Computed values

crystal; space group; system; observed; functional; remark; result
Ge1 Sb2 Se4; R3m; -; -; r2SCAN+rVV10; doubtful; electron effective mass 0.18 mₑ
FeNiB; Ima2; (010) surface, 7.5 Å film; -; DFT-PBEsol; -; work function Φ 4.04 eV
(10-10) Cr1 P1 Ti1 surface; P-62m; thickness t = 22.2 Å; -; PET-OMat-S (machine-learned potential); -; γ_surf 2.36 J/m2
(11-20) ordered ZnS0.6Se0.4 surface; R3m; thickness t = 7.7 Å; -; DFT (LDA); -; computed minimum direct band gap 2.265 eV
PdSi; P213; (001) surface, 7.2 Å film; -; MACE-MPA-0 (machine-learned potential); -; γ_surf 0.74 J/m2
Ga1 O3 Sc1; R32; -; -; DFT-PBEsol; -; volume per atom 10.7 A^3/atom
(11-20) Al1 As1 Ga2 P2 surface; P3m1; thickness t = 7.9 Å; -; DFT-PBE; -; valence band maximum below the vacuum level 5.36 eV
(110) rock-salt ZnO surface; -; thickness t = 13.8 Å; -; rigid-ion Morse (force field); -; γ_surf 1.94 J/m2
Cd4 Mg3 S8 Zn1; Pm; -; -; PET-OMAD-S+D3(BJ) (machine-learned potential); -; compression modulus 64 GPa
ordered InTe0.5Se0.5; P3m1; -; -; PET-MAD-S 1.6+D3(BJ) (machine-learned potential); -; formation energy from the elements -0.55 eV atom⁻¹
ε-Ti2N; P42/mnm; (100) surface, 7.4 Å film; -; DFT-PBEsol; doubtful: it includes the strain energy of another functional's geometry; γ_surf 3.25 J/m2
Si2 Ta1 Ti1; R-3m; -; -; DFT-r2SCAN; -; "electronic DOS in a window of about ±0.2 eV centered on the Fermi energy 0.566 states/eV per atom; average Fermi velocity 4.283 10⁵ m/s"
Pb4CdSe5; I4/mmm; Al substituting for Pb (site 1 of 2), 25% Al; -; DFT (LDA); -; computed HOMO-LUMO energy gap ΔEHL 0.000 eV
Ni1 Pd1 Si2; Pmc21; -; -; DFT-PBEsol; doubtful: it includes the strain energy of another functional's geometry; formation energy from the elements -0.57 eV atom⁻¹
(11-20) Pb1 S1 surface; P63mc; thickness t = 6.2 Å; -; DFT-r2SCAN; -; γ_surf 0.44 J/m2
ordered W0.75Mo0.25O3; Pmm2; Ta_W (site 2 of 2), site fraction 1/6; -; DFT-PBEsol; doubtful; substitutional energy -0.39 eV
SnSSe; Cm; -; -; PET-OMat-S+D3(BJ) (machine-learned potential); -; formation energy from the elements -0.46 eV atom⁻¹
Nb1 O4 Y1; P2/c; -; -; DFT-PBEsol; -; "lowest optical phonon frequency at Γ (imaginary shown as negative) 143.2 1/cm; one-third of the trace of the high-frequency dielectric tensor 4.987; long-wavelength index of refraction (isotropic average) 2.233"
wurtzite ZnTe; P63mc; (11-20) surface, 6.4 Å film; -; DFT-PBEsol; -; "average nearest-neighbor distance 2.578 Å; slab thickness between the outermost nuclei 4.612 Å; minimum interatomic distance 2.558 Å"
ordered In0.5Al0.5N; Cm; V_In^{×}, (10-10) biaxial strain ε = +1% (indexed on the ordered crystal's axes), 32 atoms per cell, elemental reference states; -; PBE+rVV10L; doubtful: it includes the strain energy of another functional's geometry; E_form 5.53 eV
(010) Cr1 H1 V1 surface; Cm; thickness t = 4.3 Å; -; DFT (LDA); doubtful; electronic DOS in a window of about ±0.2 eV centered on the Fermi energy 0.983 states/eV per atom
C5 Hf3 Nb2; C2/m; -; -; DFT-r2SCAN; -; "a 5.596 Å; lattice parameter b 3.231 Å; unit-cell parameter c 13.35 Å"
Ti7CrCN3; C2; -; -; MACE-MPA-0 (machine-learned potential); -; compression modulus 162 GPa
L12 NbCo3; -; Zr_Nb, site fraction 1/8; -; DFT-PBEsol; -; "a 3.592 Å; mean dopant–neighbour distance over the 12 closest atoms 2.577 Å; relative variation of the volume per atom 0.802 %"
Cu3 S3 Se1 Ta1; R3m; -; -; DFT-PBEsol; -; compression modulus 44 GPa
In2Sn; C2/m; (010) surface, 8.4 Å film; -; revPBE; doubtful: it includes the strain energy of another functional's geometry; γ_surf 0.27 J/m2
rhombohedral Al4C3; -; -; formation enthalpy = -207.3 kJ/mol (298 K, solution calorimetry in hydrochloric acid); DFT-PBEsol; doubtful: it includes the strain energy of another functional's geometry; formation energy from the elements -0.07 eV atom⁻¹
Al3As2Sb; Imm2; -; -; DFT-PBE; doubtful; directionally averaged hole effective mass (harmonic mean) 0.206 mₑ
S; Cmmm; (001) surface, 12.9 Å film; S (Fddd): work function = 5.4 eV; DFT (LDA); -; work function Φ 5.18 eV
Ge1 S1 Sn1 Te1; Amm2; 2D form, 1 ML; -; DFT-HSE06; -; computed E_gap 0.88 eV
MgCuAl2; Cmcm; (001) surface, 14.1 Å film; -; DFT (LDA); doubtful: it includes the strain energy of another functional's geometry; γ_surf 1.63 J/m2
In2GaSb3; Cm; Sn substituting for Ga, 1 in 5; -; DFT-PBEsol; doubtful; substitutional energy 0.42 eV